First-principles data

NaBiFe2O5 (P4/mmm) by r2SCAN+rVV10 → volume 12 Å³/atom
orthorhombic Tl3CoCl5 (P222_1) by r2SCAN+U+rVV10 → volume 27 Å³/atom [expt.: Tl3CoCl5 (I4/mcm): volume = 28.62 Å³/atom (diffraction)]
tetragonal Ti4TaNb2Hg (I4/mmm) by r2SCAN meta-GGA → volume 17 Å³/atom
tetragonal TlAgTe (P4/nmm) by r2SCAN+rVV10 → volume 29 Å³/atom [expt.: TlAgTe (Pnma): volume = 27.63 Å³/atom (diffraction)]
tetragonal ThCuAsO (P4/nmm) by r2SCAN+rVV10 → volume 16 Å³/atom
chalcopyrite CuInS2 (I-42d) by r2SCAN meta-GGA → volume 21 Å³/atom [expt.: volume = 21.22 Å³/atom (diffraction)]
YbPb (P4/mmm) by r2SCAN meta-GGA → volume 28 Å³/atom [expt.: volume = 28.72 Å³/atom (diffraction)]
M-Nb2O5 by r2SCAN+rVV10 → volume 14 Å³/atom [expt.: volume = 14.29 Å³/atom (diffraction)]
hexagonal Hf3Nb2Ir3 (P6_3/mcm) by r2SCAN meta-GGA → volume 18 Å³/atom
tetragonal SrMgSiSe4 (I-4) by DFT (PBE) → volume 28 Å³/atom
tetragonal Sc2FeRh4AlB2 (P4/mbm) by r2SCAN meta-GGA → volume 13 Å³/atom
trigonal Zr2SnO2Se4 (P-3m1) by r2SCAN+rVV10 → volume 21 Å³/atom
monoclinic La2ThSnS3 (Cc) by r2SCAN+rVV10 → volume 25 Å³/atom
cubic KI (Pm-3m) by r2SCAN+rVV10 → volume 38 Å³/atom [expt.: KI (Fm-3m): volume = 43.78 Å³/atom (diffraction)]
tetragonal CaSbTe (P4/nmm) by r2SCAN meta-GGA → volume 35 Å³/atom
MgF2 (Im-3m) by DFT (PBE) → volume 32 Å³/atom [expt.: MgF2 (P42/mnm): volume = 10.88 Å³/atom (diffraction)]
trigonal Hf5Zr4C (P-3m1) by r2SCAN meta-GGA → volume 21 Å³/atom
monoclinic CaV2O6 (C2/m), nonmagnetic calculation by r2SCAN meta-GGA → volume 12 Å³/atom
orthorhombic CuBe2BS4 (Pmn2_1) by DFT (PBE) → volume 14 Å³/atom
monoclinic Ca2NiIrO6 (P2_1/c) by r2SCAN meta-GGA → volume 11 Å³/atom
hexagonal W2Be3B (P6_3/mmc) by DFT (PBE) → volume 10 Å³/atom
tetragonal Li2BeCl4 (I-42m) by HSEsol → volume 21 Å³/atom
tetragonal CuCd2InSe4 (I-4) by r2SCAN+rVV10 → volume 26 Å³/atom
hexagonal NdTaN2 (P6_3/mmc) by DFT (PBE) → volume 13 Å³/atom
MnF6 (P-1) by r2SCAN+U+rVV10 → volume 12 Å³/atom
CaBiO2Br (Cmcm) by optB86b-vdW → volume 20 Å³/atom
GdSi2 (Fd-3m) by r2SCAN meta-GGA → volume 18 Å³/atom
orthorhombic Sc5NiSi2 (Amm2) by r2SCAN meta-GGA → volume 19 Å³/atom
NaSrP (P-62m) by r2SCAN meta-GGA → volume 25 Å³/atom
tetragonal La5Ni2Sn (I4/mcm) by r2SCAN meta-GGA → volume 28 Å³/atom
rhombohedral Cr3Ti3O8 (R-3m) by r2SCAN meta-GGA → volume 11 Å³/atom
Li3FePdO5 (P21/m) by r2SCAN+U → volume 9 Å³/atom